DFT results

Task: estimate the DFT-LDA result for TaW3 [Pm-3n] (+1% biaxial strain in the (110) plane).
Answer: cell volume per atom 16 Å^3/atom

Task: estimate the GFN1-xTB (tight binding) result for CuAu-ordered In0.5Ga0.5P.
Answer: cell volume per atom 24 Å^3/atom

Task: estimate the GGA-PBE result for hafnium orthosilicate [P-4m2, No. 115].
Answer: cell volume per atom 10 Å^3/atom
In experiments on HfSiO4 (I41/amd), the volume is 10.73 Å³/atom (diffraction).

Q: What does DFT-LDA give for SnGeSSe [Pm, No. 6]?
A: The cell volume per atom is 22 Å^3/atom.

Q: What does MACE-MPA-0 (machine-learned potential) give for OsCs2Br6 [Fm-3m, No. 225]?
A: The cell volume per atom is 37 Å^3/atom.

Task: estimate the PW91 result for Ag3Sb [Pm-3m].
Answer: cell volume per atom 20 Å^3/atom
Experiment gives Ag3Sb (Pmm2) a volume of 18.69 Å³/atom (diffraction).

Task: estimate the PET-OMAD-S (machine-learned potential) result for 15R-ZnS [R3m] (started as R3m (form 2)).
Answer: cell volume per atom 19 Å^3/atom
When ZnS (R3m) is measured, the volume is 19.85 Å³/atom (15-layer polytype, diffraction).

Task: estimate the GGA-PBEsol result for Ga2Y [P6/mmm, No. 191] (ε_[0001] = +1.5%, uniaxial).
Answer: cell volume per atom 20 Å^3/atom
When unstrained Ga2Y (P6/mmm) is measured, the volume is 21.10 Å³/atom (diffraction).

Q: What does PET-OMat-S (machine-learned potential) give for Fe3Ni2 [P4/mmm] (+2% biaxial strain in the (001) plane)?
A: The cell volume per atom is 12 Å^3/atom.

Task: estimate the PET-MAD-S 1.6 (machine-learned potential) result for ordered Ta0.5Nb0.5C [Cm, No. 8].
Answer: cell volume per atom 11 Å^3/atom

Q: What does GGA-PBEsol give for SnWO5 [Pmm2]?
A: The cell volume per atom is 14 Å^3/atom.

Task: estimate the MS2 result for TaSi [Fm-3m, No. 225].
Answer: cell volume per atom 17 Å^3/atom

Task: estimate the DFT-LDA result for Bi4TaGaCd2 [Pmm2, No. 25].
Answer: cell volume per atom 33 Å^3/atom

Q: What does GGA-PBE give for CrWN [P4/nmm, No. 129]?
A: The cell volume per atom is 11 Å^3/atom.

Task: estimate the revPBE result for ordered Ta1.5Nb0.5O5 [Pm, No. 6].
Answer: cell volume per atom 14 Å^3/atom

Task: estimate the SevenNet-0 (machine-learned potential) result for FeNi [Fmmm, No. 69] (ε_[100] = -1%, uniaxial).
Answer: cell volume per atom 11 Å^3/atom
In experiments on unstrained FeNi (P4/mmm), the volume is 11.49 Å³/atom (diffraction).